First-principles data

With DD-RSH-CAM, we obtain for ordered ZrTa₀.₅Nb₂.₅Se₆ (space group P1) a calculated band-gap energy of 0.93 eV. With rev-vdW-DF2, we obtain for the titanium tin platinum sulfide Ti₂Sn₂PtS₁₀ (space group P-3m1) (lattice parameters set to Zr₂Sn₂PtS₁₀ values) a calculated band-gap energy of 0.27 eV. With BEEF-vdW, we obtain for ordered Mg₀.₇₅Cd₀.₂₅O (space group Cmmm) a Θ_D (elastic) of 630.6 K. Calculations on ordered Ge₁.₅Si₁.₅C (space group Pmm2) (under 1.5 GPa) with DFT-r2SCAN (remark: doubtful: the gap is so narrow that the bands may be crossed or inverted) yield a calculated minimum direct band gap of 0.074 eV. Calculations on intermetallic ZrVRu₂ (space group P4/mmm) with PBEsol+DMFT yield a maximum long-time d-shell magnetic moment in the paramagnetic phase of 0.729 μB, a maximum short-time (τ = 0) d-shell moment of 2.009 μB and a m*/m_band of 1.515. With PET-OMAD-S (machine-learned potential), we obtain for NiAs-type SnCu (space group P6₃/mmc) (+2.4% equibiaxial strain in (10-10), other strain components zero) (remark: without LO-TO splitting) a maximum zone-center phonon frequency (no LO-TO splitting) of 201 cm⁻¹. Calculations on CaRuAl2 (space group P4/mmm) with DFT-r2SCAN yield a DOS within ~0.2 eV of E_F of 0.334 states/eV per atom, a mean Fermi velocity ⟨v_F⟩ of 4.938 10⁵ m/s, a ħω_p (directional average) of 3.920 eV, an intraband plasma energy for polarisation parallel to the basal plane of 4.147 eV, a bare c-axis plasma frequency ω_p,c of 3.419 eV and a mean ρ_0 × λ over crystal directions of 18.26 10⁻¹⁶ Ω m². Calculations on ordered Mg₀.₈₇₅Hg₀.₁₂₅O (space group Pmmm) with DFT-PBEsol yield a calculated minimum direct band gap of 2.243 eV. Calculations on intermetallic Sc₂MoGa₃ (space group R-3m) with SCAN yield a DOS within ~0.4 eV of E_F of 0.641 states/eV per atom. Calculations on KAuCl2 (space group C2/m) with DSH yield a calculated band-gap energy of 7.62 eV. With HSE06+D3(BJ), we obtain for ordered In₀.₅Ga₀.₅Te (space group P3m1) a formation energy from the elements of -0.36 eV atom⁻¹. Calculations on the zinc hafnium oxide ZnHfO₃ (space group R3c) with SCAN+rVV10 yield a V/N of 11.3 Å3/atom. With DFT-HSE06, we obtain for SrCu2SiSe4 (space group I-42m) a calculated minimum direct band gap of 1.928 eV and an orientationally averaged effective hole mass (harmonic average) of 0.548 mₑ. With DFT-r2SCAN, we obtain for the barium strontium cadmium arsenide BaSrCdAs₂ (space group Cmc2₁) an orientationally averaged effective hole mass (harmonic average) of 0.293 mₑ. Calculations on In2TlAl2Sb5 (space group Imm2) with DFT-HSE06 yield a calculated band-gap energy of 0.45 eV. With DFT-HSE06, we obtain for ordered ZnS₀.₂₅Se₀.₅Te₀.₂₅ (space group Pmm2) (under +1.2% shear between [100] and [010]) a lowest optical phonon frequency at Γ (imaginary shown as negative) of 53.49 cm⁻¹. With PET-OMat-S (machine-learned potential), we obtain for the scandium gallium arsenide Sc₄GaAs₅ (space group Imm2) a bulk modulus B of 55 GPa. With WC, we obtain for Ga₂B₂NAs₃ (space group Cm) (remark: doubtful: it includes the strain energy of another functional's geometry) a formation energy from the elements of 0.14 eV atom⁻¹. With DFT-PBEsol, we obtain for Mg5ZnS2Te4 (space group P3m1) (-1.2% biaxial strain in the (0001) plane) an energy difference ΔE with respect to the unstrained lattice of 2.035 meV per atom and an average in-plane stress (σ_xx + σ_yy)/2 (tensile > 0) of -0.962 GPa. Calculations on the magnesium oxide MgO₂ (space group Pa-3) (+3% [001] uniaxial strain) with DFT-HSE06 yield a calculated minimum direct band gap of 6.546 eV, an energy difference ΔE with respect to the unstrained lattice of 5.555 meV per atom and an applied uniaxial stress (σ > 0 for tension) of 6.128 GPa. In experiments on MgO2 (Pa-3), the optical gap is 4.41 eV (nanostructure, UV-Vis absorption). With MS2, we obtain for B1 LaP a DOS within ~0.4 eV of E_F of 0.133 states/eV per atom. With optPBE-vdW, we obtain for Cu₂TeBr₆ (space group R-3) (-1.2% [1-100] uniaxial strain) an energy difference ΔE with respect to the unstrained lattice of 0.437 meV per atom and an applied uniaxial stress (σ > 0 for tension) of -0.359 GPa. With DFT-r2SCAN, we obtain for rhombohedral KNbO₃ (space group R3m) ((11-20) plane strained biaxially by -1%) an energy difference ΔE with respect to the unstrained lattice of 2.078 meV per atom and an average in-plane stress (σ_xx + σ_yy)/2 (tensile > 0) of -2.625 GPa. Calculations on ordered Cd₀.₅Hg₀.₂₅Mg₀.₂₅Te (space group Pmm2) with DFT-PBEsol yield a lowest optical phonon frequency at Γ (imaginary shown as negative) of 24.84 cm⁻¹. With MACE-MPA-0 (machine-learned potential), we obtain for the potassium zinc phosphide KZnP (space group P6₃/mmc) (lattice parameters set to RbZnP values) (remark: without LO-TO splitting) a maximum zone-center phonon frequency (no LO-TO splitting) of 264 cm⁻¹. With DFT-PBEsol, we obtain for In₅N₂PAs₂ (space group Cm) a V/N of 21.7 Å3/atom. Calculations on Cs₂Ca₂SbBi (space group P4mm) with DFT-r2SCAN yield a lowest optical phonon frequency at Γ (imaginary shown as negative) of 41.03 cm⁻¹, an average ε_∞ of 5.812 and a polarization-averaged long-wavelength refractive index of 2.411. Calculations on Sn₄AsI₂Br₃ (space group C2/m) with DFT-PBEsol yield a V/N of 33.4 Å3/atom. With DFT-PBEsol, we obtain for intermetallic AgCuSn (space group Cc) a crystallographic density D_x of 9.327 g/cm3, an average nearest-neighbor distance of 2.776 Å, a cell length a of 8.465 Å, a cell length b of 4.876 Å, a lattice parameter c of 5.943 Å and an angle β between the conventional lattice vectors a and c of 122.6 degrees. Calculations on the nickel phosphide Ni₂P (space group Fm-3m) with PET-OMat-S (machine-learned potential) yield a formation energy from the elements of -0.50 eV atom⁻¹. In the lab, Ni2P (P-62m) shows a formation enthalpy of -44 kcal/mol (298 K). With DFT-r2SCAN, we obtain for Cu₂HgSiS₄ (space group Pc) a calculated band-gap energy of 1.00 eV. With DFT-r2SCAN, we obtain for intermetallic CaAu₄Ag₂ (space group I4/mmm) a V/N of 19.6 Å3/atom.